Formula & Symmetry & Case & Theory & Remark & Result & measured \\
\hline
CsRbH2Br4 & I422 & - & WC & - & E$_{form}$ -1.31 eV/atom & - \\
CH$_{4}$ & I$\bar{4}$3m & at 1 GPa & HSE06+D3 & without LO-TO splitting & top zone-centre optical mode 3181 1/cm & - \\
ordered Ba$_{0.75}$Sr$_{0.25}$O & Cmmm & - & r²SCAN & - & E$_{form}$ -2.84 eV/atom & - \\
SrAgPd2Ga & I-4m2 & - & PBEsol & - & incompressibility 81 GPa & - \\
ZnGa2Se4 & P-42m & - & PBEsol & - & lowest optical phonon frequency at Γ (imaginary shown as negative) 72.74 1/cm & - \\
wurtzite GaAs & P63mc & +1.5% biaxial strain in the (11-20) plane & TPSSh & - & atomic volume 23.5 Å^3/atom & unstrained GaAs (F-43m): volume = 22.59 Å³/atom (diffraction) \\
ordered HgSe$_{0.5}$Te$_{0.5}$ & P3m1 & under uniaxial strain of +2.25% in the [1$\bar{1}$00] direction & PET-OMAD-S (machine-learned potential) & - & atomic volume 31.9 Å^3/atom & - \\
Föppl-structure LiO & - & +3% shear deformation between [0001] and [11$\bar{2}$0] & SevenNet-l3i5 (machine-learned potential) & - & strain energy 0.727 meV/atom; shear stress σ$_{s}$ 0.929 GPa & - \\